DFT results

compound & space group & case & functional & remark & result & observed \\
\hline
AgI & Fm-3m & - & optB86b-vdW & - & calculated density 6.96 g/cc; energy relative to competing phases 23 meV/atom & AgI (phase not stated): density = 5.71 g/cm³ (298 K) \\
PbSe3 & P-421m & - & HSE06 with spin-orbit coupling where it matters, at 300 K & - & HSE06 electron DOS mass 0.17 m₀ & - \\
CuZnS$_2$ & R3m & - & r2SCAN & - & fraction of incident solar radiation absorbed by a flat surface 76 %; luminous transmittance in daylight (10 nm film) 82 %; reflectivity at 633 nm 16 %; imaginary part of the interband dielectric function averaged over 800–2500 nm 3.0; volume-normalized absorption cross-section of a small spherical particle in water, averaged over λ = 700–1350 nm 11.0 μm² per μm³; volume-normalized absorption cross-section of a small spherical particle in water, averaged over λ = 400–700 nm 4.3 μm² per μm³ & - \\
TiV$_2$AlC$_2$ & P6$_3$/mmc & - & r2SCAN & - & compression modulus 200 GPa & - \\
MgTe2 & Pnnm & - & r²SCANh & - & average volume per atom 30.4 A^3/atom & MgTe2 (Pa-3): volume = 28.89 Å³/atom (diffraction) \\
TaNb$_2$O$_6$ (110) surface & P4$_2$/mnm & - & r2SCAN & - & work function 4.15 eV & - \\
V$_2$Mn$_5$Co$_2$Al$_3$ (001) surface & Immm & - & r2SCAN & - & surface energy γ 2.06 J/m^2 & - \\
Pd$_3$Pt$_5$Se$_8$ & Pm & - & HSE06 & - & E$_f$ -0.49 eV/atom & - \\
MgZn2O3 & P63mc & - & r2SCAN & - & calculated density 4.76 g/cc; energy relative to competing phases 36 meV/atom; atomization energy per atom 4.24 eV/atom & - \\
ZnGaBO4 & R3 & - & r2SCAN & - & shear modulus of elasticity 57 GPa; elastic modulus (E) 155 GPa & - \\
RbIrNbO$_6$ & P2 & - & r2SCAN & the magnetic order is undecided & highest magnetic moment on any atom 1.04 Bohr magnetons; μ_0M_s 0.13 T; E(lowest non-FM order) − E(FM) -11 meV per magnetic atom & - \\
Au$_4$Be$_3$ & P4/mmm & - & r2SCAN & - & total magnetic moment per atom 0.00 Bohr magnetons per atom & - \\
K$_2$AgAuS$_2$ & C2/m & - & r²SCANh & - & calculated band gap E$_g$ 3.30 eV & - \\
GaAlO3 & R3c & temperature: 300 & r2SCAN & - & lattice thermal conductivity κ$_L$ in the c direction at 300 K from the phonon BTE with the r2SCAN functional 19.10 W/m-K & - \\
Ta$_3$Os (111) surface & Pm$\bar{3}$n & - & r2SCAN & - & work function 3.96 eV & - \\
MgGa$_2$GeP$_4$ (102) surface & I$\bar{4}$2m & - & r2SCAN & - & ionization potential (IP) 5.54 eV & - \\
LiCuO$_2$ & C2/m & - & r2SCAN & - & calculated density 4.58 g/cc; energy relative to competing phases 26 meV/atom; atomization energy per atom 4.04 eV/atom & - \\
CsPaO$_3$ & Pm$\bar{3}$m & - & r2SCAN & - & calculated density 7.87 g/cc; energy relative to competing phases 5 meV/atom; atomization energy per atom 6.41 eV/atom & - \\
BNH & Cmcm & - & r²SCAN+rVV10 & - & compression modulus 49 GPa & - \\
LiLaAlSbO$_6$ & P312 & - & r2SCAN & - & total magnetic moment per atom 0.00 Bohr magnetons per atom & - \\
Cs$_2$Na$_3$InO$_4$ & P2$_1$/c & - & HSE06 & - & calculated band gap E$_g$ 3.67 eV & - \\
Sc$_3$As$_2$S & Immm & - & PBEsol & - & E$_f$ -1.64 eV/atom & - \\
Ba$_6$PdTi$_2$O$_{11}$ & Immm & - & r2SCAN & - & average volume per atom 16.0 A^3/atom & - \\
AgCdZn2 & Pmn21 & - & r2SCAN & - & total magnetic moment per atom 0.00 Bohr magnetons per atom & - \\
CaCd$_2$(O$_2$)$_3$ (100) surface & Pbca & - & r2SCAN & - & surface energy γ 0.69 J/m^2 & - \\
LiPd$_3$H$_4$ (112) surface & I4/mmm & - & r2SCAN & - & surface energy γ 0.59 J/m^2 & - \\
Nb5TcGe4 & P4/m & - & r2SCAN & - & shear modulus of elasticity 103 GPa; elastic modulus (E) 262 GPa & - \\
TlScSe$_2$ & P6$_3$/mmc & - & r²SCAN+rVV10 & - & average volume per atom 25.6 A^3/atom & - \\
Nb$_2$ReO$_3$ & P4/mmm & - & r2SCAN & - & E$_f$ -1.72 eV/atom & - \\
SrGe$_5$(P$_2$Se$_6$)$_3$ & Pc & - & r²SCAN+rVV10 & - & compression modulus 21 GPa & - \\
SrDyAlO4 & I4mm & - & r2SCAN & - & E$_f$ -3.47 eV/atom & - \\
Ta$_2$Mo$_4$C$_3$N$_3$ & Amm2 & - & r2SCAN & - & compression modulus 364 GPa & - \\